Computed values

With r2SCAN+rVV10, we obtain for KLa<sub>5</sub>C<sub>2</sub>Cl<sub>10</sub> [P2<sub>1</sub>/c] a density of 3.89 g/cm³, an energy above competing phases of -7 meV/atom and a cohesive energy of 5.17 eV/atom.

With r2SCAN, we obtain for the (01-13) surface of Sn<sub>5</sub>As<sub>6</sub> (tin arsenide) [P-3m1] a work function of 4.55 eV.

Calculations on intermetallic LaNiCu [Pnma] with r2SCAN yield a shear modulus of 22 GPa and a Young's modulus of 60 GPa.

Calculations on the (10-12) surface of intermetallic FeRh<sub>3</sub>Zn<sub>2</sub> [P-3m1] with r2SCAN yield a work function of 4.75 eV.

With r2SCAN+D4, we obtain for Bi<sub>3</sub>SBr<sub>7</sub> [P3m1] a shear modulus of 8 GPa and a Young's modulus of 20 GPa.

Calculations on PrSiC6 [P6/mmm] with r2SCAN+rVV10 yield a density of 4.19 g/cm³, an energy above competing phases of 19 meV/atom and a states at Fermi level of 0.25 per eV per atom.

Calculations on CaPt<sub>6</sub>Hg<sub>3</sub>B<sub>2</sub> (calcium platinum mercury boride) [P6/mmm] with r2SCAN yield a volume of 17.2 Å³ per atom.

Calculations on Na10SnW3S16 [I-4] (element: Na, temperature: 600, vacancies: 2) with PET-MAD corrected by r2SCAN, by classical dynamics yield a log10 of Na's tracer diffusion coefficient (or its upper limit) at 600 K with 2% of its sites empty, in dynamics under a potential corrected by DFT of -4.82 cm²/s, a log ionic conductivity of Na (or its upper limit) at 600 K with 2% of its sites empty of 0.09 log₁₀ of S/cm and an activation energy of Na's diffusion with 2% of its sites empty, in dynamics under a potential corrected by DFT of 0.16 eV.

With r2SCAN+U+rVV10, we obtain for CoAl2O4 [Fd-3m] a shear modulus of 100 GPa and a Young's modulus of 259 GPa. In experiments on it, the Young's modulus is 285 GPa (ceramic, 298 K, extrapolated to zero porosity).

With r2SCAN, we obtain for AgSb<sub>2</sub>O<sub>6</sub> [C2/c] a largest atomic moment of 0.48 μB, a magnetisation of 0.00 T and a lead of parallel spins over the best other order of -21 meV per magnetic atom.

Calculations on LiSi<sub>2</sub>N<sub>3</sub> [Cmc2<sub>1</sub>] with LDA yield a net magnetic moment of 0.00 μB per atom.

With r2SCAN, we obtain for ordered Hf<sub>2</sub>IrPdSnSb<sub>0.5</sub>As<sub>0.5</sub> [R3m] a shear modulus of 67 GPa and a Young's modulus of 175 GPa.

Calculations on intermetallic Rh<sub>3</sub>Pb<sub>3</sub>Bi<sub>4</sub> [I4/mcm] with r2SCAN+rVV10 yield a density of 12.52 g/cm³, an energy above competing phases of 76 meV/atom, a cohesive energy of 3.80 eV/atom and a states at Fermi level of 0.48 per eV per atom.

Calculations on Cs<sub>2</sub>HgSiTe<sub>4</sub> [P-1] with r2SCAN+rVV10 yield a formation energy of -0.68 eV per atom.

With r2SCAN+rVV10, we obtain for Th<sub>2</sub>InSb (thorium indium antimonide) [Fm-3m] a density of 10.15 g/cm³, an energy above competing phases of 268 meV/atom, a cohesive energy of 5.02 eV/atom and a states at Fermi level of 1.29 per eV per atom.

With HSE06, we obtain for ZnHfTa<sub>2</sub>O<sub>8</sub> (zinc hafnium tantalum oxide) [P2] a computed least direct gap of 5.62 eV, a density of 8.73 g/cm³ and an energy above competing phases of -1 meV/atom.

With r2SCANh, we obtain for Be15Tl2Ge15P32 [P-4] a computed band gap with spin-orbit coupling of 1.48 eV, a density of 3.80 g/cm³ and an energy above competing phases of 36 meV/atom.

With RPBE, we obtain for the (100) surface of Ti2CO [I41/amd] an adsorption energy of N by RPBE of -0.15 eV.

With r2SCAN, we obtain for Tl2TiF6 [R-3m] a mean surface energy of the equilibrium shape of 0.11 J/m², a share of the equilibrium shape on its main form of face of 52 %, a flatness of the equilibrium shape of 1.18, an elongation of the equilibrium shape of 1, a sphericity of the equilibrium shape of 0.86 and a formation energy of a 5 nm particle of -2.968 eV per atom.

Calculations on BaZn<sub>3</sub>O<sub>4</sub> (barium zinc oxide) [P3<sub>1</sub>21] with r2SCAN+rVV10 yield a formation energy of -1.96 eV per atom.

With HSE06, we obtain for Bi<sub>3</sub>GeVMoO<sub>12</sub> [Cc] a computed least direct gap of 3.68 eV.

With an independent-particle absorption spectrum (r2SCAN, shifted to HSE06's gap), we obtain for K<sub>7</sub>La<sub>5</sub>H<sub>2</sub>O<sub>10</sub> [C2/m] (gap: HSE06, wavelength: 589, thickness: 500) a computed height of the onset of absorption above the band gap of 0.00 eV, a refractive index at 589 nm of 1.84 and a birefringence at 589 nm of 0.084.

Calculations on Zn2P2S6 [C2/m] with HSE06 yield a computed band gap of 3.19 eV. In experiments on it, the band gap is 3.4 eV.

With r2SCAN+rVV10, we obtain for KTaSe<sub>2</sub> (potassium tantalum selenide) [P6<sub>3</sub>/mmc] a net magnetic moment of 0.00 μB per atom.

Calculations on the (10-12) surface of Sc2Hf3Si3 [P63/mcm] with r2SCAN yield a work function of 3.77 eV.

With r2SCAN, we obtain for the (01-12) surface of Sc2ZrWRu4 [R-3m] a work function of 3.32 eV.

Calculations on intermetallic RuZn [R-3m] with r2SCAN yield a formation energy of 0.03 eV per atom.

With r2SCAN, from the Fermi surface, we obtain for intermetallic Ta<sub>2</sub>OsAl<sub>3</sub> [P6<sub>3</sub>/mmc] a mean plasma frequency of 3.49 eV.

With r2SCAN+U+rVV10, we obtain for Cs<sub>2</sub>Ni<sub>5</sub>Al<sub>2</sub>O<sub>6</sub>(AsO<sub>4</sub>)<sub>2</sub> [P-1] a formation energy of -1.88 eV per atom.

With r2SCAN, we obtain for intermetallic TiAl<sub>12</sub> [I4/m] a volume of 15.9 Å³ per atom.

With r2SCAN, we obtain for the (510) surface of intermetallic Fe<sub>3</sub>Sn<sub>4</sub> [C2/m] a work function of 4.30 eV.

Calculations on ScHf2IrGeSi [Cmcm] with r2SCAN yield a formation energy of -0.91 eV per atom.